Calculated properties

When ReCu2Cl6 in R-3 is calculated with r²SCAN+rVV10 (remark: not the ground state), the magnetic moment is 0.33 μB per atom. We ran GGA-PBEsol on Fe2Co3Ni3 in P4mm (-2.25% strain along the [110] axis, no transverse cell relaxation) and found that its mean distance to the nearest neighbour is 2.410 Å, its shortest distance from Fe to its first shell of neighbours is 2.410 Å and its longest distance from Fe to its first shell of neighbours is 2.467 Å. When ordered InTe0.5Se0.5 in R3m is calculated with PBE+D3(BJ) (remark: without LO-TO splitting), the highest zone-center phonon is 206 cm⁻¹. We ran r2SCAN meta-GGA on Hf4ZrN5 in I4/mmm (+2% biaxial strain in the (001) plane) and found that its density of states within about 0.2 eV of the Fermi level is 0.313 states/eV per atom, its energy relative to the unstrained cell is 16.99 meV/atom and its mean in-plane stress, positive in tension is 11.55 GPa. We ran PBE+U on Gd2CrSbO7 in Imma and found that its largest spin moment on one atom is 6.840 μB. We ran GGA-PBE on BaCuF4 in Cmc21 (+2% uniaxial strain along [100]) and found that its density of states within about 0.4 eV of the Fermi level is 0.323 states/eV per atom. When 4H-SiC in P63mc ((0001) in-plane biaxial strain of +2.25%) is calculated with PW91, the calculated smallest direct gap is 3.336 eV. As measured, unstrained SiC (cubic, F-43m) has a smallest direct gap of 6.0 eV (300 K). We ran PET-OMat-S+D3(BJ) (machine-learned potential) on Mg2HfGeO6 in R3 ((0001) in-plane biaxial strain of +0.75%) and found that its volume is 10.7 Å³ per atom. When MgEr in Pm-3m is calculated with PET-OMat-S (machine-learned potential), the volume is 26.5 Å³ per atom. Experimentally, it has a volume of 26.54 Å³/atom (diffraction). When Sn3N4 in I-43d is calculated with r2SCAN meta-GGA, the volume is 14.9 Å³ per atom. When ScBi2InO6 in R-3 is calculated with GGA-PBEsol, the bulk modulus is 98 GPa. When YSc2In2N5 in Imm2 is calculated with GGA-PBEsol (remark: doubtful), the hole mass (harmonic mean over directions) is 0.368 m_e. We ran MACE-MPA-0 (machine-learned potential) on ordered Hf0.5Zr0.5O2 in P21 and found that its volume is 12.0 Å³ per atom. We ran AM05 on Pb3SnTe4 in P4/mmm ((001) in-plane biaxial strain of +2.4%) and found that its electron effective mass is 0.13 electron masses. We ran GGA-PBEsol on CoPt3Al6 in P3m1 (+2.4% biaxial strain in the (0001) plane) and found that its lattice constant a is 4.239 Å, its lattice constant c is 10.11 Å, its density is 8.508 g/cm³, its mean distance to the nearest neighbour is 2.478 Å, its shortest distance from Co to its first shell of neighbours is 2.387 Å and its longest distance from Co to its first shell of neighbours is 2.879 Å. We ran GGA-PBE on Ga2Al2N3As in P3m1 (-1% uniaxial strain parallel to [11-20]) and found that its density of states within about 0.2 eV of the Fermi level is 0.158 states/eV per atom, its energy relative to the unstrained cell is 0.758 meV/atom and its uniaxial stress, positive in tension is -1.556 GPa. We ran PET-OMat-S (machine-learned potential) on ZrRuN2 in R-3m and found that its volume is 10.7 Å³ per atom. We ran HSE06@PBE on K5AgTe3 in P-62m (on the lattice of K5AgSe3) and found that its calculated smallest direct gap is 2.174 eV. We ran GGA-PBE on ordered SrHf0.5Ti0.5O3 in Amm2 and found that its volume is 13.3 Å³ per atom. We ran rev-vdW-DF2 on CoCl2 in P-3m1 (constrained to the CoBr2 lattice) and found that its bulk modulus is 7 GPa. In the lab, unstrained CoCl2 (R-3m) shows a bulk modulus of 22.9 GPa. We ran RPBE on rock-salt ScN and found that its volume is 11.7 Å³ per atom. In the lab, it shows a volume of 10.94 Å³/atom (diffraction). When Cd5HgSe5Te in P3m1 is calculated with LAK (remark: doubtful: it includes the strain energy of another functional's geometry), the formation energy is -0.63 eV per atom. We ran PET-OMAD-S (machine-learned potential) on SnCdS2 in P4/mmm (+3% strain along the [100] axis, no transverse cell relaxation) (remark: without LO-TO splitting) and found that its highest zone-center phonon is 194 cm⁻¹. We ran r²SCAN+rVV10 on TaPI in P-6m2 (remark: doubtful: it includes the strain energy of another functional's geometry) and found that its formation energy is -0.31 eV per atom.